DFT results

formula  symmetry  system  theory  remark  result  observed
AgCuIn2Se4  Fmm2  -  HSE06  -  calculated Eg 0.54 eV  AgCuIn2Se4 (alloy, I-42d): band gap = 1.09 eV (film, 300 K, optical transmission)
Ga1 In2 P3  Imm2  -  r2SCAN  -  frequency of the lowest Γ-point optical mode (negative values denote imaginary frequencies) 70.96 cm^-1  -
Mo1 S1 Se1  -  atomically thin sheet, +1.5% biaxial strain in its plane  SCAN  -  electron affinity 4.41 eV  -
Cl1 Fe2 P1  -  atomically thin sheet, -0.5% uniaxial strain along a shortest lattice vector  PBEsol  doubtful: the cells may differ in a second way, such as a distortion that only some of them made, so their differences needn't come from the stated change  magnetic moment 1.08 Bohr magnetons per atom  -